DFT (LDA) run on HfZrTi4N6 in C2 finished: volume per atom = 10 Å3/atom
MACE-MPA-0+D3(BJ) (machine-learned potential) run on CdIn2S4 (cadmium thioindate) in I-4 finished: volume per atom = 25 Å3/atom [lab value: CdIn2S4 (Fd-3m): volume = 22.48 Å³/atom (diffraction)]
PET-OMAD-S (machine-learned potential) run on Ti2NCl in P-6m2 finished: volume per atom = 12 Å3/atom
GFN1-xTB (tight binding) run on ordered In0.125Ga0.375Al0.5P0.75As0.25 in Cm finished: volume per atom = 22 Å3/atom
PET-MAD-S 1.6 (machine-learned potential) run on ordered W0.75Mo0.25 in Cmmm finished: volume per atom = 16 Å3/atom
MACE-MPA-0+D3(BJ) (machine-learned potential) run on TiSiN2O in Cc (remark: doubtful: it relaxed to a cell whose proportions differ from the given one's by over 8%) finished: volume per atom = 13 Å3/atom
PET-OMat-S (machine-learned potential) run on SnGe3 in P3m1 finished: volume per atom = 27 Å3/atom
AM05 run on Mg6As2PBr3 in R32 finished: volume per atom = 26 Å3/atom
PET-MAD-S 1.6 (machine-learned potential) run on zinc-blende GaP in F-43m finished: volume per atom = 20 Å3/atom [lab value: volume = 20.24 Å³/atom (diffraction)]
DFT-PBE run on YAlO3 in R-3c finished: volume per atom = 10 Å3/atom [lab value: YAlO3 (P63/mmc): volume = 12.34 Å³/atom (diffraction)]
PET-OMAD-S (machine-learned potential) run on Ti3NbSi4 in Pmmm finished: volume per atom = 15 Å3/atom
optB88-vdW run on B1 lead monotelluride finished: volume per atom = 35 Å3/atom [lab value: volume = 33.60 Å³/atom (diffraction)]
DFT-PBEsol run on ordered Sn0.5Si0.25Ge0.25O2 in Immm finished: volume per atom = 10 Å3/atom
DFT-PBEsol run on B1 zirconium(IV) carbide finished: volume per atom = 13 Å3/atom [lab value: volume = 12.98 Å³/atom (298 K, diffraction)]
DFT-PBEsol run on brannerite cadmium metavanadate finished: volume per atom = 12 Å3/atom [lab value: volume = 12.01 Å³/atom (diffraction)]
DFT-PBEsol run on RuAl2Co in Fm-3m finished: volume per atom = 12 Å3/atom